DFT results

formula; symmetry; system; functional; remark; result; experimental value
CaMnO3; Cmcm; -; B3LYP; -; largest spin moment on one atom 2.687 μB; CaMnO3 (perovskite, Pnma): ordered moment 2.6 μB (for Mn, neutron diffraction)
U4Te3O4; I4/mmm, #139; +3% uniaxial deformation along [001]; HSE06; -; largest spin moment on one atom 1.941 μB; -
NpOSe; P4/nmm, #129; +0.8% uniaxial deformation along [100]; PBEsol; -; "largest spin moment on one atom 3.186 μB; energy relative to the unstrained cell 0.444 meV/atom; uniaxial stress, positive in tension 1.267 GPa"; -
LiLa2FeO6; R-3, #148; -2% (11-20) biaxial strain; r²SCAN; not the ground state; "largest spin moment on one atom 2.434 μB; energy relative to the unstrained cell 7.609 meV/atom; mean in-plane stress, positive in tension -5.714 GPa"; -
Sr2ScFe3O9; P-3m1, #164; -; HSE06; -; largest spin moment on one atom 3.930 μB; -
Ba2OsBiO6; R-3, #148; -; HSE12s; -; largest spin moment on one atom 2.308 μB; -
Mn2GeCl6; C2/m; spins up-down-up-down; r2SCAN+rVV10; -; "largest spin moment on one atom 4.440 μB; energy relative to the parallel start -0.232 meV per Mn atom"; -
nickel niobate (NiNb2O6); Cmmm, #65; -; PBEsol; not the ground state; largest spin moment on one atom 1.479 μB; -
CdCr2VO6; R3, #146; +3% uniaxial deformation along [11-20]; r²SCAN; -; "largest spin moment on one atom 2.576 μB; uniaxial stress, positive in tension 5.277 GPa"; -
Ni4P2O9; Pnma, #62; -; r²SCAN; -; largest spin moment on one atom 1.688 μB; -
OsCuC5N6O; I4mm, #107; -; PBEsol+SOC; -; "largest spin moment on one atom 0.638 μB; largest orbital moment on one atom, in size 0.106 μB"; -
MnIr3Al2; P-3m1, #164; parallel (FM) spin order; LDA; -; largest spin moment on one atom 3.283 μB; -
manganese pyrovanadate (Mn2V2O7); C2/c, #15; -; r²SCAN; -; largest spin moment on one atom 4.105 μB; Mn2V2O7 (alpha, triclinic, P-1): ordered moment 5.19 μB (single crystal, for Mn, 4 K, single-crystal neutron diffraction refinement)
uranium nitride chloride (UNCl); P4/nmm, #129; -; HSE06+D3(BJ); -; largest spin moment on one atom 1.601 μB; -
Sr3HfFeRuO9; P3m1, #156; -; HSE06; -; largest spin moment on one atom 1.989 μB; -
MnMoIr6; P-6m2, #187; parallel (FM) spin order; rMS-RPBEl; -; largest spin moment on one atom 3.092 μB; -
Li2PbMnCl6; P-1; spins parallel; HSE06; -; largest spin moment on one atom 4.548 μB; -
Hf2TiCrN4; Cmmm, #65; -; HSE06; doubtful; largest spin moment on one atom 2.682 μB; -
YNiO2; P4/mmm, #123; lattice parameters set to LaNiO2 values; mBEEF; doubtful; largest spin moment on one atom 0.996 μB; -
Ti2Nb2CrN5; R-3m; R-3m order with 29% unlike pairs; HISS; -; largest spin moment on one atom 2.485 μB; -
NiTa2Cl12; P-1, #2; -; HSE06; -; largest spin moment on one atom 1.701 μB; -
EuAgTeF; P4/nmm, #129; +3% uniaxial deformation along [110]; r²SCAN; -; "largest spin moment on one atom 6.587 μB; energy relative to the unstrained cell 2.918 meV/atom; uniaxial stress, positive in tension 1.456 GPa"; -
FeIr2; P-3m1, #164; UUD spin structure; BEEF-vdW; -; largest spin moment on one atom 2.705 μB; -
Ni2CoGaO6; R3, #146; +1% (0001) biaxial strain; HSE06; -; largest spin moment on one atom 1.630 μB; -